DFT results

PBE+U run on TiMnCsF6 (space group Imma, orthorhombic) finished: net moment = 0.44 μB per atom
r2SCAN meta-GGA run on Co3Fe (space group Pmm2, orthorhombic) finished: net moment = 2.00 μB per atom
WC run on manganese chromite (MnCr2O4) (space group I4_1md, tetragonal), -1.5% (100) biaxial strain finished: net moment = 0.00 μB per atom [experimental value: unstrained MnCr2O4 (spinel, Fd-3m): saturation moment per atom 0.171 μB (4 K)]
DFT-LDA run on Ni3Co3FeMn (space group P-4m2, tetragonal) finished: net moment = 1.35 μB per atom
DFT-LDA run on NiCoFe (space group I4mm, tetragonal), +2% biaxial (100) strain at constant perpendicular cell length finished: net moment = 1.61 μB per atom [experimental value: unstrained Fe0.333Co0.333Ni0.333 (alloy, Fm-3m): saturation moment per atom 1.702 μB (5 K, SQUID magnetometry)]
DFT (PBEsol) run on TiCrCN (space group P4/mmm, tetragonal), uniaxial ε_[100] = -3%, ε⊥ = 0 (remark: not the ground state) finished: net moment = 0.45 μB per atom
DFT (PBEsol) run on LuFe6Ge3Si3 (space group P-6m2), +2.4% uniaxial strain along [0001] finished: net moment = 0.59 μB per atom
LAK run on SnCuO2 (space group I4mm, tetragonal) (remark: doubtful) finished: net moment = 0.25 μB per atom